| crystal | symmetry | functional | result | experiment |
|---|---|---|---|---|
| monoclinic Ag₃CdCl₆ | P2₁/c | HSE | theoretical energy band gap 0.0 eV | - |
| hexagonal RaAl₂O₄ | P6₃22 | r²SCAN | mean atomic volume 15 A^3/atom | - |
| PdAu4Zn3 | I4/mmm | r²SCAN | ratio of absorption cross-section to particle volume for a small sphere suspended in water at wavelengths of 400 to 700 nm 22 μm²/μm³; ratio of absorption cross-section to particle volume for a small sphere suspended in water at wavelengths of 700 to 1350 nm 2.4 μm²/μm³ | - |
| trigonal ScZr₃Sn₂C₂ | P3m1 | r²SCAN | ε″ (interband, 3 eV) 12; ε″ (interband, 5 eV) 10 | - |
| Cu2Au | Pnma | r²SCAN | ratio of absorption cross-section to particle volume for a small sphere suspended in water at wavelengths of 400 to 700 nm 28 μm²/μm³; ratio of absorption cross-section to particle volume for a small sphere suspended in water at wavelengths of 700 to 1350 nm 2.0 μm²/μm³ | - |
| YNbSi | P4/nmm | r²SCAN | N_4d(EF) of Y in states/(eV·Y atom) 0.43; N_4d(EF) of Nb in states/(eV·Nb atom) 0.45; N_3p(EF) of Si in states/(eV·Si atom) 0.090 | - |
| tetragonal La₄CSb₂ | I4/mmm | r2SCAN+rVV10 | enthalpy of formation -0.9 eV/atom | - |
| tetragonal Nb₂Ir₂InSb | I-42d | r²SCAN | splitting of the top two valence bands 0.00 eV | - |
| orthorhombic YRhIr | Imma | r²SCAN | enthalpy of formation -0.8 eV/atom | - |
| tetragonal MnCo₂Ru | P4/mmm | r²SCAN | manganese site moment -3.55 μB; cobalt site moment 1.85 μB; ruthenium site moment 0.92 μB | - |
| strontium magnesium molybdate double perovskite | P2₁/c | HSE | theoretical energy band gap 3.6 eV | Sr2MgMoO6 (I4/m): band gap = 2.7 eV (powder, diffuse reflectance) |
| MgRhZn | Amm2 | r²SCAN | g(EF) 0.24 per eV per atom | - |